Calculated properties

GGA-PBE run on CoNi3Si8 (Pmmm) finished: a = 3.825 Å, b-axis lattice constant = 5.407 Å, c-axis lattice parameter = 7.647 Å
GGA-PBEsol run on Si4C3Ge (Amm2), Ga substituting for Si (next to 4 C), 1 in 16 finished: a = 3.172 Å, b-axis lattice constant = 6.703 Å, c-axis lattice parameter = 9.535 Å, mean dopant-site bond length (CN = 4) = 2.145 Å, per-atom volume change ΔV/V0 = 1.233 %
GGA-PBEsol run on NaLiAsPN4 (I-4) finished: a = 4.947 Å, c-axis lattice parameter = 7.143 Å, crystallographic density Dx = 3.645 g/cm3, nearest-neighbor distance averaged over all atoms = 1.821 Å, minimum interatomic distance = 1.649 Å
GGA-PBEsol run on CoMnCTe (Pmn21), P-for-C substitution (P_{C}), 1-in-8 replacement finished: a = 2.984 Å, b-axis lattice constant = 6.857 Å, c-axis lattice parameter = 5.416 Å, mean dopant-site bond length (CN = 5) = 2.303 Å, per-atom volume change ΔV/V0 = 1.834 %
PBE+D3(BJ) run on ordered Hf0.75Zr0.25S1.5Se0.5 (Cm), I-for-S substitution (I_{S}) (site 5 of 6), 1-in-12 replacement finished: a = 24.66 Å, b-axis lattice constant = 3.644 Å, c-axis lattice parameter = 6.306 Å, mean dopant-site bond length (CN = 3) = 2.924 Å, per-atom volume change ΔV/V0 = 2.104 %
GGA-PBEsol run on YSc2AlN4 (P2/m) finished: a = 5.506 Å, b-axis lattice constant = 3.180 Å, c-axis lattice parameter = 5.543 Å
GGA-PBEsol run on ordered Mg0.75Zn0.25O (Cmmm), Li-for-Mg substitution (Li_{Mg}) (site 1 of 2), 1-in-18 replacement finished: a = 5.977 Å, b-axis lattice constant = 8.396 Å, c-axis lattice parameter = 2.996 Å, mean dopant-site bond length (CN = 6) = 2.162 Å, per-atom volume change ΔV/V0 = -0.463 %
GGA-PBE run on ordered ZrPtGe0.5Si0.5 (R3m) finished: a = 4.360 Å, c-axis lattice parameter = 21.36 Å
PBE+D3(BJ) run on W4S3O5 (Cm) finished: a = 10.11 Å, b-axis lattice constant = 5.882 Å, c-axis lattice parameter = 7.185 Å, crystallographic density Dx = 8.716 g/cm3, nearest-neighbor distance averaged over all atoms = 2.124 Å, β (conventional cell) = 125.7 deg
PBE+D3(BJ) run on Sb2SeTe2 (R3m) finished: a = 4.195 Å, c-axis lattice parameter = 29.07 Å, crystallographic density Dx = 6.497 g/cm3, nearest-neighbor distance averaged over all atoms = 2.954 Å, mean spacing of neighbouring layers = 9.691 Å
GGA-PBEsol run on Mg2Pd3O8 (P63mc) finished: a = 6.075 Å, c-axis lattice parameter = 9.042 Å
GGA-PBEsol run on ordered Ga0.2Al0.8P0.6As0.4 (R3m) finished: a = 3.925 Å, c-axis lattice parameter = 48.05 Å, crystallographic density Dx = 3.267 g/cm3, nearest-neighbor distance averaged over all atoms = 2.389 Å, minimum interatomic distance = 2.372 Å
GGA-PBE run on ordered Cd0.5Zn0.5O (P3m1) finished: a = 3.437 Å, c-axis lattice parameter = 17.01 Å
GGA-PBE run on rock-salt CaSe finished: a = 5.957 Å, crystallographic density Dx = 3.740 g/cm3, nearest-neighbor distance averaged over all atoms = 2.979 Å, minimum interatomic distance = 2.979 Å; vs observed: a = 5.92 Å (cF8), density = 3.82 g/cm³
GGA-PBEsol run on CoSi2 (I4/mmm), Zn substituting for Si, under +1% of biaxial strain in the (001) plane, 1 in 16 finished: a = 3.804 Å, c-axis lattice parameter = 5.272 Å, mean dopant-site bond length (CN = 4) = 2.381 Å, per-atom volume change ΔV/V0 = 0.646 %
r2SCAN+D3(BJ) run on SnPtSe4 (P2/m), In-for-Sn substitution (In_{Sn}), 1-in-4 replacement finished: a = 5.489 Å, b-axis lattice constant = 3.814 Å, c-axis lattice parameter = 6.578 Å, mean dopant-site bond length (CN = 6) = 2.729 Å, per-atom volume change ΔV/V0 = -2.957 %
GGA-PBE run on In5Al2P6As (Imm2) finished: a = 4.135 Å, b-axis lattice constant = 4.143 Å, c-axis lattice parameter = 41.05 Å
GGA-PBEsol run on SnSi4C5 (R3m), B substituting for C (site 1 of 5), 6.67% B finished: a = 3.169 Å, c-axis lattice parameter = 39.62 Å, mean dopant-site bond length (CN = 4) = 2.049 Å, per-atom volume change ΔV/V0 = 0.727 %
r2SCAN meta-GGA run on Fe3O4 (I41/amd), Cu-for-Fe substitution (Cu_{Fe}) (4-fold site), 1-in-12 replacement finished: a = 5.919 Å, c-axis lattice parameter = 8.376 Å, mean dopant-site bond length (CN = 4) = 1.973 Å, per-atom volume change ΔV/V0 = 0.652 %
GGA-PBEsol run on ordered SnS0.5Se0.5 (R-3m) finished: a = 4.135 Å, c-axis lattice parameter = 20.19 Å, crystallographic density Dx = 5.807 g/cm3, nearest-neighbor distance averaged over all atoms = 2.900 Å, minimum interatomic distance = 2.879 Å
GGA-PBE run on Sn2GeSeTe2 (P3m1), Ga-for-Sn substitution (Ga_{Sn}) (6-fold site), 1-in-8 replacement finished: a = 4.275 Å, c-axis lattice parameter = 11.06 Å, mean dopant-site bond length (CN = 6) = 3.134 Å, per-atom volume change ΔV/V0 = -2.141 %
GGA-PBE run on PtS2, 2D form finished: a = 3.571 Å, nearest-neighbor distance averaged over all atoms = 2.400 Å, vertical distance between the top and bottom atoms = 2.456 Å, average bond length from S to its 3 closest atoms = 2.400 Å
GGA-PBEsol run on Li5GaN2Te (P4/mmm) finished: a = 4.325 Å, c-axis lattice parameter = 7.425 Å
rev-vdW-DF2 run on ordered W0.5Mo0.5Se2 (P-6m2) finished: a = 3.303 Å, c-axis lattice parameter = 13.06 Å
GGA-PBEsol run on MnCoP (Pnma) finished: a = 5.771 Å, b-axis lattice constant = 3.412 Å, c-axis lattice parameter = 6.592 Å; vs observed: a = 5.947, b = 3.504, c = 6.726 Å (diffraction, on the paper's own axes)
GGA-PBE run on ordered Sn0.25Ge0.25Si0.5O2 (C2) finished: a = 7.292 Å, b-axis lattice constant = 7.273 Å, c-axis lattice parameter = 7.361 Å, crystallographic density Dx = 3.195 g/cm3, nearest-neighbor distance averaged over all atoms = 1.674 Å, average bond length from Sn to its 4 closest atoms = 1.956 Å
GGA-PBE run on In2AlPAs2 (P3m1), Cd-for-In substitution (Cd_{In}) (next to 1 As and 3 P), 1-in-8 replacement finished: a = 4.195 Å, c-axis lattice parameter = 10.37 Å, mean dopant-site bond length (CN = 4) = 2.597 Å, per-atom volume change ΔV/V0 = -0.321 %
GGA-PBEsol run on Cu2SeBr (R3m) finished: a = 3.853 Å, c-axis lattice parameter = 19.55 Å, crystallographic density Dx = 5.670 g/cm3, nearest-neighbor distance averaged over all atoms = 2.340 Å, minimum interatomic distance = 2.293 Å
PBE+D3(BJ) run on Sb2Se2Te (R3m), Bi-for-Te substitution (Bi_{Te}), +3% (0001) epitaxial strain, dopant fraction 1/7 finished: a = 4.230 Å, c-axis lattice parameter = 27.70 Å, mean dopant-site bond length (CN = 3) = 3.052 Å, per-atom volume change ΔV/V0 = -0.661 %
GGA-PBE run on ordered Hf0.5Ti0.5N (Pmmn) finished: a = 3.130 Å, b-axis lattice constant = 4.420 Å, c-axis lattice parameter = 6.235 Å, crystallographic density Dx = 9.794 g/cm3, nearest-neighbor distance averaged over all atoms = 2.171 Å, minimum interatomic distance = 2.138 Å
DFT-LDA run on Ga4AlP2As3 (Cm), Ge substituting for As (site 2 of 3), 1 in 9 finished: a = 6.782 Å, b-axis lattice constant = 3.918 Å, c-axis lattice parameter = 16.12 Å, mean dopant-site bond length (CN = 4) = 2.382 Å, per-atom volume change ΔV/V0 = 0.054 %
GGA-PBE run on Pt3NiSi4 (Pm) finished: a = 5.500 Å, b-axis lattice constant = 3.570 Å, c-axis lattice parameter = 5.948 Å, β (conventional cell) = 90.21 deg